[rVV10] Ge4S3SeTe4 (P3m1): calculated density = 5.236 g/cc, mean nearest-neighbor separation = 2.724 Å, lattice constant a = 3.575 Å, lattice parameter c = 27.97 Å, mean bond length between the Ge site and its 6 nearest neighbours = 2.843 Å
[PET-OMat-S (machine-learned potential)] Cu8Al (I4/mmm): K0 = 137 GPa
[RS-DDH] bismuth oxyiodide (C2/m): theoretical energy band gap = 2.18 eV [measured: BiOI (tetragonal, P4/nmm): band gap 1.83 eV (powder, UV-vis diffuse reflectance)]
[PBEsol] Cd2AsCl (I-42d): polycrystalline shear modulus in the Voigt-Reuss-Hill approximation = 8.41 GPa, modulus of elasticity (Hill average) = 23.37 GPa, single-crystal elastic constant C11 = 37.19 GPa, single-crystal elastic constant C12 = 33.26 GPa, single-crystal elastic constant C13 = 32.06 GPa
[r2SCAN] Ga2Sb (P63/mmc), -1.2% strain applied along the [0001] axis (remark: doubtful): density of electronic states g(E) within roughly 0.2 eV on either side of the Fermi level = 0.383 states/eV per atom, strain-induced change in total energy = 0.626 meV atom⁻¹
[PBEsol+D3] In2GaAs2Sb (P-3m1), sheared by +1.12% between the [0001] and [1-100] axes: density of electronic states g(E) within roughly 0.2 eV on either side of the Fermi level = 0.482 states/eV per atom
[vdW-DF2] Cs3SO4F (P-43m): heat of formation = -2.23 eV per atom
[HSE06] MgVO3 (Cmcm), +1.6% equibiaxial strain in (100): V/N = 14.2 Å³/atom [measured: unstrained MgVO3 (Cmmm): volume 13.88 Å³/atom (diffraction)]